Simulation summary

crystal; space group; case; theory; remark; result; observed
orthorhombic Al2Mo3O12; -; -; HSE06; -; energy of formation -2.3 eV per atom; -
stishovite (SiO2); -; -; r²SCAN; -; "shear modulus 226 GPa; Young's modulus 546 GPa"; shear modulus 220 GPa (stishovite, 298 K, Voigt-Reuss-Hill average), Young's modulus 531 GPa (ultrasonic sound velocities)
Sc3TaRu4; I4/mmm; (314) slab; r²SCAN; -; surface energy 2.5 J/m²; -
1T-NiTe2; -; (0001) slab, spin-restricted; r2SCAN+D4; -; surface energy 0.3 J/m²; -
Zn2AlO2N; Cmc2_1; -; HSE06; or more; least vertical distance from the electrons' band to the next, near its edge, in HSE06 3 eV; -
Er2RhAl4Ge2; I4/mmm; -; r²SCAN; -; "shear modulus 65 GPa; Young's modulus 160 GPa"; -
Ti3SiN2; P6_3/mmc; -; r²SCAN; -; energy of formation -1.5 eV per atom; -
PdSbAs; P2_13; -; r2SCAN+rVV10; -; "density 8.23 g/cm³; cohesive energy 3.78 eV/atom; states at Fermi level 0.24 per eV per atom"; -
Lu2CTe; P6_3/mmc; (10-10) slab; r2SCAN+rVV10; -; work function 4.0 eV; -
Ag3InF7; C2/c; -; r2SCAN+rVV10; -; bulk modulus 64 GPa; -
Gd2PdAl3; P63/mmc; -; r²SCAN; -; volume 20 Å³ per atom; -
Ta4N5; I4/m; face: (1 1 0); r²SCAN; -; share of the equilibrium shape on {110} 0.0 %; -
Pt7CdGe2; I4/mmm; -; r²SCAN; -; energy of formation -0.4 eV per atom; -
InSb2S4I; C2/m; temperature: 300, carriers: holes, doping: 19; AMSET in r2SCAN with spin-orbit coupling; -; "mobility of holes at 300 K by AMSET 5 cm²/(V s); Seebeck coefficient with 10¹⁹ holes per cm³ at 300 K by AMSET 385 μV/K; peak power factor with holes at 300 K by AMSET 11.9 μW/(cm K²)"; -
PrNiGe; Pnma; (101) surface, no spin; r²SCAN; -; surface energy 0.8 J/m²; -
beta-Rb2C2O4; -; (111) slab; r²SCAN; -; ionization potential 4.9 eV; -
Sr4SiAs4; P-43n; (210) slab; r2SCAN+rVV10; may be polar; surface energy 0.9 J/m²; -
LTO La2NiO4; -; Mg_i defect; r2SCAN+U; -; "voltage for one added Mg atom -0.16 V; volume that one added Mg atom takes up 17.4 Å³; change of the cell's net moment with one Mg atom added 2 μB"; -
Y2Pd3Ga4; Cmce; -; r²SCAN; -; calculated band gap 0.0 eV; -
BaGaAlS4; P4/nbm; -; HSE06; -; "calculated least direct gap 4.18 eV; calculated band gap with spin-orbit coupling 3.77 eV"; -
GdHg5; Cmmm; -; r²SCAN; -; volume 24 Å³ per atom; -
Li3LaAs2; P-3m1; -; r2SCAN+rVV10; -; volume 19 Å³ per atom; -
Sm2MnRhO6; P-1; -; HSE06; 4f moments left out; "largest atomic moment 3.28 μB; magnetisation 0.00 T; lead of parallel spins over the best other order -3 meV per magnetic atom"; -
Sc2Al; P6_3/mmc; (11-24) slab; r2SCAN+rVV10; -; surface energy 1.6 J/m²; -
LaCu11Al; C2/m; -; r²SCAN; -; "density 8.11 g/cm³; energy above competing phases 40 meV/atom; cohesive energy 3.98 eV/atom; states at Fermi level 0.33 per eV per atom"; -
Pb2Tb2O7; Fd-3m; -; r2SCAN+rVV10; 4f moments left out; net moment 0.0 μB per atom; -
NdCu4Ag; F-43m; -; r²SCAN; -; "density 9.08 g/cm³; energy above competing phases -13 meV/atom; states at Fermi level 0.42 per eV per atom"; -
HfTaN2; Pbcm; P_i defect; r²SCAN; with one N atom pushed out of its site; "binding energy of one added P atom -5.62 eV; volume that one added P atom takes up 20.7 Å³"; -
SbS2; C2/m; P on S's site; the study of a defect (r2SCAN+rVV10, against HSE06's band edges); -; defect's formation energy in mid-gap, under the growth that favours it 1.50 eV; -
ScZrCN; R3m; -; r²SCAN; -; net moment 0.0 μB per atom; -
Sr2HgSe3; Cc; -; r2SCAN+rVV10; -; "binding energy of a hydrogen-like donor 7.9 meV; orbital radius of a hydrogen-like donor 42.7 Å; static permittivity that screens a point charge 21.1"; -
TiWB; Cmcm; (010) slab; the study of adsorption in HSE06+D4 (starting from r2SCAN's structures); on one of two sides that nearly tie; adsorption energy of CO by HSE06+D4 -4.14 eV; -